Zr₂Cd₃ (space group P4/nmm)
functional: PBEsol
remark: without LO-TO splitting
top optical phonon: 198 cm-1

CrRu₂Ga (space group Fm3̄m)
functional: AM05
net moment: 0.28 μB/atom

SrCu2O2 (space group I41/amd)
functional: r2SCAN
static permittivity: 13.6

TaCu₂In (space group Fm3̄m)
functional: r²SCAN+SOC
density of states within about 0.2 eV of the Fermi level: 0.433 states/eV per atom
mean Fermi velocity: 3.562 10⁵ m/s

Cu₂GaFeTe₄ (space group I4̄)
functional: MACE-MPA-0 (machine-learned potential)
shear modulus (Hill average): 20.73 GPa
Young's modulus (Hill average): 54.67 GPa
elastic constant C11: 68.09 GPa
elastic constant C12: 41.59 GPa
elastic constant C13: 41.30 GPa
elastic constant C33: 67.55 GPa

NaRuO₃ (space group P2₁/m)
functional: PBEsol+SOC
net moment: 0.20 μB/atom

MnAl5 (space group P-62m), +1.5% biaxial strain in the (0001) plane, other dimensions held
functional: SCAN
energy relative to the unstrained cell: 6.335 meV/atom
mean in-plane stress, positive in tension: 4.562 GPa

RbSc₂Cl₇ (space group Cmmm), (001) plane strained biaxially by +1.5%
functional: r2SCAN
remark: without LO-TO splitting
top optical phonon: 282 cm-1

Ga2Al3N5 (space group I4/mmm), at 4 GPa
functional: PBEsol
theoretical band gap: 2.04 eV
experimental value: Ga2Al3N5 (alloy, P63mc): band gap = 5.0 eV (film, 10 K, band-edge photoluminescence peak)

SrCoCu2O4 (space group P4/mmm)
functional: PBEsol
lowest optical phonon at the zone centre (negative if imaginary): 107.8 cm⁻¹

SrMg4Ge3 (space group P4/mmm)
functional: LDA
energy of formation: -0.43 eV/atom

NbTiS₃Te (space group P3m1)
functional: LDA
energy of formation: -1.11 eV/atom

Ta2Ni4Al3Ga3 (space group I4/mmm)
functional: HSE06
density of states within about 0.4 eV of the Fermi level: 0.287 states/eV per atom

B2 LaZn
functional: BLYP
density of states within about 0.2 eV of the Fermi level: 1.115 states/eV per atom
mean Fermi velocity: 3.800 10⁵ m/s

Rh₃Cd (space group P6₃/mmc)
functional: PBEsol
remark: doubtful
density of states within about 0.2 eV of the Fermi level: 1.424 states/eV per atom

Ba₂YAuO₆ (space group Fm3̄m)
functional: optPBE-vdW
theoretical band gap: 1.58 eV